formula, symmetry, case, observed, functional, remark, average volume per atom [Å³ per atom]
BaSr3Zn2, P4mm, -, -, DFT-r2SCAN, -, 38.9
Ba2SnO4, Fddd, -, Ba2SnO4 (I4/mmm): volume 16.17 Å³/atom (diffraction), r2SCAN+rVV10, -, 19.9
MgInAlO4, R3m, -, -, DFT-r2SCAN, -, 11.1
Sr2RuAlO6, Fm-3m, (001) plane strained biaxially by +1.5%, -, MACE-MPA-0 (machine-learned potential), not the ground state, 12.0
InSe, C2/m, -, -, rVV10, -, 30.2
TaWPd2, P4mm, -, -, DFT-r2SCAN, -, 15.9
KSe4S4, I-4, -, -, DFT-HSE06, -, 34.0
PdNi4, I4/m, -, -, DFT-r2SCAN, -, 11.5